cubic BaB6 [Pm-3m, cubic]
functional: vdW-DF-cx
bulk modulus: 149 GPa

double perovskite Ba2MgWO6 [Fm-3m]
functional: HSE06+D3
calculated band gap: 4.46 eV

B1 CrN
functional: HSEsol
formation energy: -0.92 eV/atom
experiment: formation enthalpy = -123.4 kJ/mol

chalcopyrite ZnGeAs2
functional: PBE+D3
lattice constant a: 5.671 Å
lattice constant c: 11.208 Å
experiment: a = 5.67, c = 11.15 Å (diffraction)

rhombohedral PtTe [R-3m, rhombohedral]
functional: r2SCAN
lattice constant a: 3.974 Å
lattice constant c: 20.748 Å
experiment: a = 3.953, c = 19.794 Å (single crystal, 200 K, single-crystal X-ray diffraction)

orthorhombic InLaO3 [Pnma, orthorhombic]
functional: PBE
volume: 14.5 Å³/atom
experiment: volume = 13.97 Å³/atom (295 K, diffraction)

trigonal Bi2SrO6 [P-31m, trigonal]
functional: HSE06
calculated least direct gap: 3.05 eV

monoclinic Pb2Nb2O15Se4 [C2/c, monoclinic], r²SCAN-relaxed geometry
functional: r2SCAN with spin-orbit coupling
calculated band gap: 3.02 eV
experiment: Pb2Nb2O15Se4 (monoclinic): band gap = 3.15 eV

orthorhombic OsB2 [Pmmn, orthorhombic]
functional: revTPSS
volume: 9.0 Å³/atom
experiment: volume = 9.18 Å³/atom (diffraction)

beryllonite (NaBePO4) [P21/c]
functional: revPBE
calculated least direct gap: 5.57 eV

cubic In3Gd [Pm-3m, cubic]
functional: RPBE
formation energy: -0.41 eV/atom

tetragonal La10OSe14 [I41/acd, tetragonal]
functional: r2SCAN+D3
volume: 26.6 Å³/atom
experiment: volume = 26.52 Å³/atom (153 K, diffraction)

Bi12SiO20 [I23]
functional: rev-vdW-DF2
calculated least direct gap: 2.67 eV

scheelite-type PbWO4 [I41/a]
functional: vdW-DF3-opt2
volume: 15.1 Å³/atom
experiment: volume = 14.89 Å³/atom (diffraction)

sulvanite NbCu3S4, r²SCAN-relaxed geometry
functional: PBE0
calculated band gap: 3.35 eV

orthorhombic CeSi [Pnma, orthorhombic]
functional: revPBE
net magnetic moment: 0.47 μB/atom
experiment: saturation moment per atom = 0.875 μB (orthorhombic FeB-type, single crystal)

Heusler InZrPd2
functional: HSE06
volume: 17.8 Å³/atom

tetragonal WEuO4 [I41/a, tetragonal]
functional: r2SCAN+rVV10
lattice constant a: 5.349 Å
lattice constant c: 11.625 Å
experiment: a = 5.411, c = 11.936 Å (scheelite type)

delafossite CrCuO2
functional: r2SCAN
remark: with HSE06's ε∞
highest phonon at Γ with LO-TO splitting: 769 cm⁻¹

ZnCr2O4 [Fd-3m]
functional: vdW-DF3-opt2
remark: in its own antiferromagnetic order
net magnetic moment: 0.00 μB/atom

wurtzite-derived BeSiN2
functional: HSEsol
calculated least direct gap: 6.55 eV

BaZnOS [Cmcm]
functional: revTPSS
volume: 19.4 Å³/atom
experiment: volume = 19.47 Å³/atom (240 K, diffraction)

AlB2-type UB2
functional: r2SCAN-L
net magnetic moment: 0.00 μB/atom

gamma-AlTi
functional: vdW-DF-cx
bulk modulus: 119 GPa
experiment: AlTi (γ, P4/mmm): bulk modulus = 111 GPa